[r2SCAN meta-GGA] yttrium ruthenate pyrochlore, -3% biaxial strain in the (001) plane, other dimensions held: spin polarisation near the Fermi level = -92.18 %, largest spin moment on one atom = 1.586 μB, mean in-plane stress, positive in tension = -16.39 GPa; vs measured: unstrained Y2Ru2O7 (Fd-3m): ordered moment = 1.36 μB (for Ru, roughly, by neutron scattering)